Simulation summary

ScI2 (Fm-3m) by revPBE => density of states within about 0.2 eV of the Fermi level 1.833 states/eV per atom, mean Fermi velocity 1.486 10⁵ m/s
AgCuPdSn (No. 6) by DFT (PBEsol) => formation energy -0.19 eV/atom
fluorite-type cobalt disilicide, (001) biaxial strain, ε = -3% by DFT (r2SCAN) => theoretical band gap 0.00 eV
HfZr2SnO8 (No. 21) by DFT (r2SCAN) => mean electron effective mass 1.03 m_e
lead metasilicate (No. 221), under +2.25% shear between [001] and [110] by MACE-MPA-0 (machine-learned potential) => energy relative to the unstrained cell 2.836 meV/atom, shear stress 3.779 GPa
bcc nickel by DFT (r2SCAN) => density of states within about 0.2 eV of the Fermi level 1.098 states/eV per atom, mean Fermi velocity 3.879 10⁵ m/s, spin polarisation near the Fermi level -71.80 %, largest spin moment on one atom 0.622 μB; vs experimental value: Ni (fcc, Fm-3m): ordered moment = 0.6 μB (for Ni, 0 K, neutron diffraction)
In6AlGaS8 (Amm2), +2.4% biaxial strain in the (010) plane, other dimensions held by HSE06@PBE => theoretical smallest direct gap 1.607 eV
SnCO4 (I-4), +2.4% biaxial strain in the (001) plane by PBE0@PBE => theoretical band gap 5.08 eV
TaRuC2 (P4/mmm) by DFT (PBE) => net magnetic moment 0.11 μB/atom
Li4Rh2HgSi (R3m) by DFT (PBEsol) => density of states within about 0.2 eV of the Fermi level 0.383 states/eV per atom
magnesium metasilicate (No. 155) by DFT (PBE) => volume 8.9 Å³/atom; vs experimental value: MgSiO3 (Pbca): volume = 10.43 Å³/atom (diffraction)
Al7PAs6 (No. 146) by DFT (PBEsol) => lowest optical phonon at the zone centre (negative if imaginary) 98.38 cm⁻¹
CdZn2S2Se (I-4m2), +2% uniaxial strain along [100] by CHGNet 0.3.0 (machine-learned potential) => energy relative to the unstrained cell 1.307 meV/atom, uniaxial stress, positive in tension 0.867 GPa
AuSbAsCl (No. 156), under 4 GPa by PBE+D3(BJ) => volume 21.2 Å³/atom
Pt3Ni3Si2 (Pmmm) by PET-OMat-S (machine-learned potential) => shear modulus (Hill average) 83.50 GPa, Young's modulus (Hill average) 222.4 GPa
LiCuBr2 (No. 115), (001) biaxial strain, ε = +0.75% by DFT-LDA => theoretical smallest direct gap 1.643 eV
LiV2O4 spinel, starting from the Fd-3m phase by DFT (PBE) => net magnetic moment 0.41 μB/atom
CSi3 (R3m), +1.2% biaxial strain in the (0001) plane by MACE-MPA-0 (machine-learned potential) => energy relative to the unstrained cell 1.433 meV/atom, mean in-plane stress, positive in tension 1.317 GPa
Mg4HfTiO8 (No. 17) by DFT (r2SCAN) => longest distance from Hf to its first shell of neighbours 2.121 Å
In5Sb4Bi (No. 8) by DFT (PBEsol) => volume 35.3 Å³/atom
BaGaGeH (No. 156) by PBE+D3 => volume 21.7 Å³/atom
GeBi2Te4 (R-3m), at 2 GPa by GFN1-xTB (tight binding) => lowest optical phonon at the zone centre (negative if imaginary) -147.5 cm⁻¹
SnZn3Se4 (P4/mmm) by DFT (PBE) => formation energy -0.37 eV/atom
Mg2FeVO6 (P4/mmm) by DFT (PBEsol) => formation energy -1.95 eV/atom